[M06-2X] ZnCN₂ in I-42d, no. 122: calculated VBM–CBM gap = 7.06 eV; vs measured: band gap 4.32 eV (indirect gap)
[HSEsol] BaGa in P63/mmc, (11-20) surface, 16.8 Å film: calculated VBM–CBM gap = 0.00 eV
[HISS] Sn2GeSe3 in P3m1, (11-20) surface, 8.2 Å film: calculated VBM–CBM gap = 1.40 eV
[HISS+SOC] LaAuIn, (001) film, about 12 Å thick (on the ordered crystal's own axes), with Sr for the outermost La: calculated VBM–CBM gap = 0.00 eV
[HSE06] Ta₂W₃ in P4/mmm, no. 123, (001) surface plane, 8.0 Å film: calculated VBM–CBM gap = 0.00 eV
[HSE06@PBE] CdHgZnTe₃ in P3m1, no. 156, (11-20) surface plane, 4.5 Å film: calculated VBM–CBM gap = 2.49 eV
[HISS] TiCo₂Al₅ in P2/m, no. 10: calculated VBM–CBM gap = 0.00 eV
[HSEsol] CuClI in P-1, no. 2, (010) surface plane, 11.7 Å film (remark: doubtful: the run may have ended in a false, metastable or unconverged electronic or spin state): calculated VBM–CBM gap = 0.00 eV
[N12] HoCoGe2 in Cmcm: calculated VBM–CBM gap = 0.00 eV
[BEEF-vdW] CsKHf₂Te₄ in Pm, no. 6: calculated VBM–CBM gap = 0.00 eV
[HSE06] Nb₄CrN₅ in I4/m, no. 87, (100) surface plane, 3.4 Å film: calculated VBM–CBM gap = 0.00 eV
[HSE12s] Nb₂CoSi₂ in C2/m, no. 12, (010) surface plane, 7.3 Å film: calculated VBM–CBM gap = 0.00 eV